Simulation summary

At the r²SCAN+rVV10 level, K2PdH4F8 in P-1, #2 shows a mean atomic volume of 13 A^3/atom. According to r²SCAN, ThCoSi2 in Cmcm, #63 has a bulk modulus B of 148 GPa. According to r²SCAN+rVV10, K2BrCl5 in P21/c, #14 has a ΔEf of -1.3 eV per atom. At the PBEsol, from the optical spectrum level, CaHf2N3 in P63/mmc (wavelength: 633, thickness: 10) shows a ħω_p (Drude) of 4.54 eV. At the r²SCAN+rVV10 level, LaZrO2N in Pnma shows a mean atomic volume of 14 A^3/atom. According to r²SCAN, rock-salt TlBr in Fm-3m has an ε(0) of 17. As measured, TlBr (Pm-3m) has a static permittivity of 29.8 (table mostly at 300 K). At the r²SCAN level, Sr2PtAs in Fm-3m shows a net magnetic moment μ of 0.0 Bohr magnetons per atom. According to r²SCAN, La3Sb in Cmcm, #63 has a maximum magnetic moment on an individual atom of 0.12 μB, a saturation magnetization of 0.04 T and a magnitude of the spin polarisation of the Fermi-level density of states of 2 %. At the r²SCAN level, LaZnGeO in P4/nmm, #129 shows a mean atomic volume of 19 A^3/atom. At the PBEsol level, LuSi in Cmcm, #63 shows a logarithmic average phonon frequency ω_log of 19.2 meV and an electron–phonon coupling constant times mean square phonon energy of 172 meV². According to HSE06, AlSbO4 in Cmmm, #65 has a net magnetic moment μ of 0.0 Bohr magnetons per atom. At the rev-vdW-DF2 level, MgIn2Te4 in P-42m, #111 shows a mean atomic volume of 36 A^3/atom. At the HSE06 level, NaMgSb in Pnma shows a mean atomic volume of 26 A^3/atom. As measured, NaMgSb (P4/nmm) has a volume of 27.57 Å³/atom (diffraction). According to r²SCAN+D4, CuAuH2S2 in Cmme, #67 (remark: without LO-TO splitting) has a highest optical phonon frequency at Γ of 2560 cm-1. According to r²SCAN, for the best-conducting or the mean polarisation, ZrRuP in Pnma has a lowest plasmon excitation energy (polarization-averaged or polarized along the best-conducting direction) of 21.28 eV. According to r²SCAN, FeCoP in Pnma, #62 has a mean atomic volume of 11 A^3/atom. According to r²SCAN+rVV10, cubic perovskite CsHgF3 in Pm-3m, #221 has a mean atomic volume of 19 A^3/atom. Experimentally, it has a volume of 19.09 Å³/atom (diffraction). According to r²SCAN, benitoite-type BaTiSi3O9 has a density ρ of 3.66 g/cc, a ΔE vs. competing phases of -21 meV/atom and a cohesive energy Ec of 6.51 eV per atom. In the lab, it shows a density of 3.65 g/cm³ (benitoite, single crystal). At the r²SCAN level, Zn4SbPI2 in I-4 shows a net magnetic moment μ of 0.0 Bohr magnetons per atom. At the r²SCAN level, LiMnSe2 in P-6m2, #187 shows a net magnetic moment μ of 1.0 Bohr magnetons per atom. At the r²SCAN+rVV10 level, PbNb2CCl2 in P-3m1, #164 shows a width of the hyperbolic energy window of 0.25 eV, a metric chroma (C*) of 10, a CIELAB L* of 77, a CIELAB a* of 2, a CIELAB yellow-blue coordinate b* of 10 and a plasma energy (minimum over polarisation directions) of 0.42 eV. According to r²SCAN+rVV10, BeCN2 in P1, #1 has a ΔEf of -0.6 eV per atom. At the r²SCAN+rVV10 level, Sb3S4Cl in P21, #4 shows a mean atomic volume of 26 A^3/atom. At the r²SCAN+rVV10 with independent particles and G0W0's gap level, zinc-blende InP in F-43m shows a high-frequency dielectric constant ε∞ in the independent-particle approximation of 9.08, a spread of the absorption onset energy E_onset between polarisations of 0.00 eV, a maximum theoretical power conversion efficiency (PCE) of a solar absorber layer 500 nm thick of 30.4 % and an abs. coeff. (1064 nm) of 0.00 per μm. Measurements on it find an electronic permittivity of 9.61.